First-principles data

gallium(II) sulfide (GaS) [No. 139] by DFT (r2SCAN) => calculated band gap 0.22 eV [measured: GaS (P63/mmc): band gap = 2.4 eV (approximate)]
BiVF6 [No. 148] by hybrid DFT (HSE06) => calculated band gap 3.57 eV
Hf2In2C [No. 166] by hybrid DFT (HSE06) => calculated band gap 0.00 eV
ZrS2I2 [P-1], +1% biaxial strain in the (001) plane by TASK => calculated band gap 1.91 eV
TaOBr2I [C2/m] by evGW0@r2SCAN => calculated band gap 3.35 eV
B1 sodium fluoride, -0.8% isotropic strain within the (001) plane by GW (G0W0@LDA) => calculated band gap 11.17 eV [measured: unstrained NaF (Fm-3m): band gap = 11.5 eV]
C22H10Cl4N2 [No. 2], 1.5 GPa by sX-LDA => calculated band gap 1.63 eV
valentinite (antimony trioxide), uniaxial strain ∥ [001]: -0.75% by HSE06@PBE => calculated band gap 2.79 eV [measured: unstrained Sb2O3 (orthorhombic, Pccn): optical gap = 3.3 eV]
Li4SrAs2 [No. 166] by hybrid DFT (HSE06) => calculated band gap 1.49 eV
C27H20OSe2 [No. 2] by DFT (r2SCAN) => calculated band gap 1.91 eV
CaScAg2Ge2 [No. 164] by r2SCAN-L => calculated band gap 0.00 eV
Mo3CAs [No. 63] by hybrid DFT (HSE06) => calculated band gap 0.00 eV
L10 FeNi [No. 123], 4 GPa by WC => calculated band gap 0.00 eV
Sc3GaO [No. 47] by hybrid DFT (HSE06) => calculated band gap 0.00 eV
TaVGe [No. 74] by hybrid DFT (HSE06) => calculated band gap 0.00 eV
Au3In [Pmmn] by DFT (LDA) => calculated band gap 0.00 eV
double perovskite Ba2ScNbO6 by DD-r2SCANH => calculated band gap 4.84 eV
Hf4B3C [No. 221] by DFT-PBEsol => calculated band gap 0.00 eV
MnPt4Cd3 [No. 47], fixed MnPt4Zn3 cell by hybrid DFT (HSE06) => calculated band gap 0.00 eV
Mo4CrMn3 [No. 123], +3% isotropic strain within the (001) plane by mBEEF (remark: doubtful) => calculated band gap 0.00 eV
C3Si3N8 [No. 174] by GLLB-SC => calculated band gap 4.04 eV
Pb3SeTe2 [No. 71] by evGW@r2SCAN => calculated band gap 0.83 eV
PtLi8 [I4/mmm] by HSEsol => calculated band gap 0.00 eV
Ti4SnC2Se [P-6m2], at 20 GPa by SCAN => calculated band gap 0.00 eV